DFT results

Crystal & Symmetry & System & Method & Remark & Result & observed \\
\hline
monoclinic Li$_{2}$ThPbSe$_{4}$ & P2/m & - & r²SCAN+SOC & - & energy of formation -1.41 eV per atom & - \\
VWS2Te2 & P3m1 & - & BEEF-vdW & - & volume 22.8 Å³ per atom & - \\
tetragonal SrAl$_{2}$S$_{4}$ & I422 & (110) biaxial strain, ε = -0.8% & r²SCAN & - & lattice constant a 7.486 Å; lattice constant c 5.848 Å; density 2.735 g/cm³; mean distance to the nearest neighbour 2.382 Å; shortest distance from Sr to its first shell of neighbours 3.153 Å; longest distance from Sr to its first shell of neighbours 3.174 Å & - \\
trigonal Hf$_{2}$TiPt$_{9}$ & P$\bar{3}$m1 & (0001) biaxial strain, ε = -2.25% & PET-OMAD-S (machine-learned potential) & - & lowest optical phonon at the zone centre (negative if imaginary) 79.81 cm⁻¹ & - \\
rhombohedral YGaH$_{6}$ & R$\bar{3}$m & (0001) in-plane biaxial strain of +2%, no out-of-plane cell relaxation & r²SCAN & - & density of states within about 0.2 eV of the Fermi level 0.064 states/eV per atom; energy relative to the unstrained cell 3.827 meV/atom; mean in-plane stress, positive in tension 3.437 GPa & - \\
tetragonal CsBe$_{4}$P$_{3}$ & P4/mmm & [100] axis strained uniaxially by +2% & r²SCAN & doubtful & static permittivity 16.3 & - \\
monoclinic Rb$_{2}$AuCuTe$_{2}$ & C2/m & - & PET-OMAD-S (machine-learned potential) & - & lowest optical phonon at the zone centre (negative if imaginary) 16.17 cm⁻¹ & - \\
Ra2HgSeO6 & Fm-3m & - & LAK & - & density of states within about 0.2 eV of the Fermi level 0.550 states/eV per atom & - \\
monoclinic Cs$_{2}$Hg$_{2}$Br$_{2}$ICl$_{3}$ & Pm & - & r²SCAN & - & mean distance from I to its nearest neighbour 2.749 Å; mean distance from Cl to its nearest neighbour 2.482 Å & - \\
monoclinic In$_{3}$GaN$_{2}$As$_{2}$ & Cm & (010) biaxial strain, ε = -1% & HSE & - & energy relative to the unstrained cell 2.239 meV/atom; mean in-plane stress, positive in tension -1.869 GPa & - \\
trigonal KNaTeBr$_{6}$ & P312 & [11$\bar{2}$0] axis strained uniaxially by +1% & PET-OMat-S (machine-learned potential) & - & volume 39.0 Å³ per atom & - \\
orthorhombic IrGe & Pnma & - & GGA-PBEsol & - & volume 15.4 Å³ per atom & volume 15.37 Å³/atom (diffraction) \\
Ti3InN & Pm-3m & -2% biaxial strain in the (001) plane & PET-OMat-S (machine-learned potential) & - & lowest optical phonon at the zone centre (negative if imaginary) 158.6 cm⁻¹ & - \\
CdPtNiZn & I-4m2 & - & PET-OMat-S (machine-learned potential) & - & elastic constant C44 53.93 GPa; Poisson's ratio (Hill average) 0.369; longitudinal speed of sound in a polycrystal 4.025 km/s; transverse speed of sound in a polycrystal 1.835 km/s; elastic Debye temperature 249.4 K & - \\
orthorhombic Rb$_{2}$PdS$_{2}$ & Immm & [100] axis strained uniaxially by +0.5% & GGA-PBEsol & - & energy relative to the unstrained cell 0.182 meV/atom; uniaxial stress, positive in tension 0.456 GPa & - \\
BaCaIn2AsP & C2/m & on the lattice of BaCaAg2AsP & MACE-MPA-0 (machine-learned potential) & without LO-TO splitting & top optical phonon 290 cm⁻¹ & - \\
tetragonal Ti$_{4}$NbCo & P4/mmm & +6.75% shear deformation between [001] and [100] & GGA-PBEsol & - & density of states within about 0.2 eV of the Fermi level 1.154 states/eV per atom; spin polarisation near the Fermi level -0.56 %; energy relative to the unstrained cell 11.74 meV/atom; shear stress 3.393 GPa & - \\
TaTiB4 & Pmmm & 1 + 1 superlattice & r²SCAN & - & mean distance from Ta to its 12 nearest neighbours 2.412 Å & - \\
ZnO & P42/mnm & - & evGW0@r²SCAN & - & calculated band gap 2.74 eV & ZnO (hexagonal): band gap 3.2 eV (300 K, direct) \\
trigonal SbSeCl & P3m1 & - & rVV10 & - & volume 28.6 Å³ per atom & - \\
Ba2ZnSn & Fm-3m & - & GGA-PBEsol & - & lowest optical phonon at the zone centre (negative if imaginary) 60.08 cm⁻¹ & - \\
trigonal GaAlN$_{2}$ & P3m1 & (10$\bar{1}$0) biaxial strain, ε = +2.4% & HSE & - & calculated band gap 3.74 eV & - \\
cubic Zn$_{2}$HfO$_{4}$ & Fd$\bar{3}$m & - & GGA-PBEsol & - & static permittivity 12.5 & - \\
zinc-blende BeTe & - & - & r²SCAN+D3(BJ)-ATM & - & mean electronic relative permittivity 6.907; long-wavelength refractive index (mean over directions) 2.628; birefringence (extraordinary less ordinary index) 0.000 & electronic permittivity 7 (zinc blende, 298 K, infrared reflection), refractive index 2.65 (at 589 nm) \\